Task: estimate the DFT-PBE result for a neutral Si vacancy (site 4 of 6) in Si6C5Ge (P1) (24-atom cell).
Answer: mean density of states in a window of roughly ±0.4 eV centred on EF 0.153 states/eV per atom

Task: estimate the DFT-r2SCAN result for the (100) orthorhombic PtNi₃Al₄ surface (Cmmm) (5.8 Å film).
Answer: mean density of states in a window of roughly ±0.2 eV centred on EF 0.471 states/eV per atom

Q: What does DFT-PBE give for monoclinic TaNbV₂Se₁₀ (Cm) (remark: doubtful: it includes the strain energy of another functional's geometry)?
A: The formation energy referenced to the Pm phases of TaVSe₅ and NbVSe₅ is -0.451 meV per atom.

Task: estimate the SevenNet-l3i5+D3(BJ) (machine-learned potential) result for trigonal Zn₂PBr (P3m1).
Answer: bulk modulus B0 39 GPa

Task: estimate the DFT-PBE result for orthorhombic ZrTiO₄ (Pmma).
Answer: theoretical lowest direct band-gap energy E_dir 2.216 eV
In experiments on ZrTiO4 (alloy, Pbcn), the band gap is 3.65 eV (diffuse reflectance at room temperature).

Q: What does PET-OMat-S (machine-learned potential) give for rhombohedral Zn₅S₄Se (R3m)?
A: The Hill shear modulus is 32.74 GPa, the E_Hill is 84.32 GPa, the elastic stiffness coefficient c11 is 112.2 GPa, the elastic stiffness coefficient c12 is 47.91 GPa, the elastic stiffness coefficient c13 is 36.76 GPa and the elastic stiffness coefficient c33 is 129.1 GPa.

Q: What does PET-OMAD-S (machine-learned potential) give for the (100) orthorhombic NbW surface (Cmmm) (9.7 Å film)?
A: The surface energy σ is 3.3 J/m2.

Q: What does DFT-r2SCAN give for tetragonal MnS (I4̄m2)?
A: The lattice constant a is 3.947 Å and the lattice parameter c is 5.467 Å.

Q: What does DFT-PBEsol give for the (010) monoclinic InGa₃AsPSb₂ surface (Cm) (4.2 Å film)?
A: The VBM depth below vacuum is 5.1 eV.

Q: What does DFT-PBE give for the (0001) surface of hexagonal WSi2 (P6222) (8.8 Å film) (remark: doubtful: it includes the strain energy of another functional's geometry)?
A: The surface energy σ is 2.0 J/m2.

Task: estimate the MACE-MPA-0 (machine-learned potential) result for KLiBiNbO6 (R3).
Answer: elastic stiffness coefficient c11 115.6 GPa, elastic stiffness coefficient c12 12.62 GPa, elastic stiffness coefficient c13 12.94 GPa, elastic stiffness coefficient c33 140.4 GPa, elastic stiffness coefficient c44 1.39 GPa and maximum zone-centre phonon frequency ω_max of the modelled cell 753.4 1/cm

Q: What does DFT-PBE give for the (100) tetragonal HfCoNiSi₂ surface (I4̄m2) (7.5 Å film)?
A: The average nearest-neighbor distance ⟨dNN⟩ is 2.321 Å, the slab thickness d between the centres of the outermost atoms is 6.029 Å and the minimum nearest-neighbour distance is 2.201 Å.